Within optB88-vdW, NbW3Se8 (space group P-6m2) is found to have an electronic density of states near the Fermi level (within about 0.4 eV) of 0.236 states/eV per atom.

SiO2 (space group Fd-3m) was studied in HSE06+D3(BJ), where its calculated band gap equals 7.12 eV. As measured, SiO2 (hexagonal, P3121) has a band gap of 8.9 eV (direct).

Within GGA-PBE, ordered Hf0.75Zr0.25O2 (space group I-42m) is found to have an alloy formation enthalpy from the P42/nmc parent compounds HfO2 and ZrO2 of 0.592 meV per atom.

PbCaRu2O6 (space group I-42m) was studied in GGA-PBE, where its cell volume per atom equals 12.2 Å3/atom.

A neutral palladium vacancy defect (site 1 of 2) in Pd2Zn (space group Pnma) (24-atom cell, Pd-rich growth conditions) was studied in GGA-PBE, where its energy of formation equals 1.28 eV.

VCrTe3 (space group R-3) was studied in PET-OMat-S (machine-learned potential) (remark: doubtful: the cell and its end members may not have kept one structure), where its alloy formation enthalpy from the R-3 parent compounds V2Te3 and Cr2Te3 equals 0.659 meV per atom.

Within LDA, the (11-20) surface of InGa2AlSb4 (space group P3m1) (4.4 Å film) is found to have an electron affinity (EA) of 3.96 eV.

A slab model of the (111) surface of CoSi2 (~12 Å thick, outermost Si replaced by W) was studied in GGA-PBEsol, where its magnetic moment per atom equals 0.06 Bohr magnetons per atom.

Within LDA, a neutral carbon interstitial in Hf5C4N (space group R-3m) (30 atoms per supercell, pure elements as reference) (remark: doubtful: it includes the strain energy of another functional's geometry) is found to have an energy of formation of 4.24 eV.

The (100) surface of LaScTe (space group P4/nmm) (8.9 Å film) was studied in GGA-PBE, where its E_surf equals 0.81 J/m².

A slab model of the (110) surface of NaCl (thickness ≈ 8 Å) was studied in HSE06@PBE, where its calculated band gap equals 5.60 eV.

Within PBE+rVV10L, a CoSbO4(110) slab (space group Imma) (4.2 Å thick layer) is found to have an ionization potential of 5.73 eV.

A neutral S-on-Mo antisite (next to 3 S and 3 Se) in Mo2SSe3 (space group P3m1) (24-atom cell, from the pure elements) was studied in PET-OMat-S (machine-learned potential) (remark: doubtful: it includes the strain energy of another functional's geometry), where its energy of formation equals 5.67 eV.

The (10-10) surface of Ti2CN (space group P-3m1) (5.2 Å film) was studied in GGA-PBE, where its E_surf equals 2.28 J/m².

B substituting for N in V3GeN (space group Cmcm) (1 in 6) was studied in LDA (remark: doubtful: it includes the strain energy of another functional's geometry), where its substitutional energy equals 2.73 eV.

Within PBE+D3(BJ), a neutral S vacancy in Sn2SSe2Te (space group P3m1) (24-atom cell) is found to have an electronic density of states near the Fermi level (within about 0.4 eV) of 0.240 states/eV per atom.

The (100) surface of LuNi2Ge2 (space group I4/mmm) (6.0 Å film) was studied in MACE-MPA-0 (machine-learned potential), where its E_surf equals 1.34 J/m².

Ta2Nb3CN4 (space group I4/mmm) was studied in GGA-PBEsol, where its unit-cell edge length a equals 3.098 Å, its unit cell dimension c equals 22.15 Å, its mass density equals 11.07 g/cm^3, its avg. NN distance rNN equals 2.166 Å and its closest atom–atom distance equals 2.093 Å.

an ordered Ge0.125Si0.875(010) slab (space group Cmm2) (H-capped slab of thickness 14.2 Å) was studied in GGA-PBEsol, where its calculated band gap equals 0.40 eV.

Within GGA-PBEsol, CaC2 (space group I4/mmm) is found to have a cell volume per atom of 15.4 Å3/atom. Experiment gives CaC2 (P-1) a volume of 16.32 Å³/atom (diffraction).

Within GGA-PBE, a neutral Mo vacancy (site 1 of 3) in TaWMo3P5 (space group P3m1) (30-atom cell) is found to have an electronic density of states near the Fermi level (within about 0.4 eV) of 0.364 states/eV per atom.

Within r2SCAN+rVV10, an ordered GaAs0.4Sb0.6(11-20) slab (space group R3m) (8.5 Å thick layer) is found to have an ionization potential of 4.93 eV.

GaAl5Sb6 (space group Pm) was studied in HSE06@PBE, where its calculated largest eigenvalue gap in the neighborhood of the Fermi level equals 1.435 eV and its calculated energy separation between the highest filled and lowest empty states equals 1.435 eV.

Within PBE+D3(BJ), a gamma-MgAgSb(110) slab (9.2 Å thick layer) is found to have a work function φ of 4.07 eV.

A 2D sheet of CdMnCl4 was studied in PBE+U, where its maximum local spin moment equals 4.591 Bohr magnetons.

A cadmium substitutional on aluminum in α-AlF3 (space group R-3c) (substituted fraction x = 1/8) was studied in SCAN (remark: doubtful: it includes the strain energy of another functional's geometry), where its substitutional energy equals 10.19 eV.

The (110) surface of VNiSi (space group F-43m) (7.7 Å film) was studied in GGA-PBEsol (remark: doubtful), where its electronic density of states near the Fermi level (within about 0.2 eV) equals 0.575 states/eV per atom.

Hf3Zr4C2N5 (space group I4mm) was studied in SCAN, where its electronic density of states near the Fermi level (within about 0.4 eV) equals 0.252 states/eV per atom.

Within GGA-PBEsol, LaCu2Pt3 (space group Cmmm) is found to have a cell volume per atom of 17.0 Å3/atom.

Neutral hydrogen at an interstitial site in ordered Ta0.5Nb0.5Co3 (space group P-6m2) (24 atoms per supercell, pure elements as reference) was studied in r2SCAN+rVV10, where its energy of formation equals -0.16 eV.

Within r2SCAN+D3(BJ), Ga3Al3AsP2Sb3 (space group P31m) (remark: doubtful: it includes the strain energy of another functional's geometry) is found to have an alloy formation enthalpy from the P3m1 parent compounds GaAlAsSb and GaAlPSb of -1.242 meV per atom.

A vanadium substitutional on titanium in C54 TiSi2 (V doping level: 25%) was studied in PW91, where its electronic density of states near the Fermi level (within about 0.4 eV) equals 0.329 states/eV per atom.